{"compound": "(110) gallium phosphide surface", "system": "3.8 Å film", "method": "PBEsol+D3(BJ)", "IP [eV]": 5.57, "measured": "ionisation energy 6.01 eV ((110) face)"}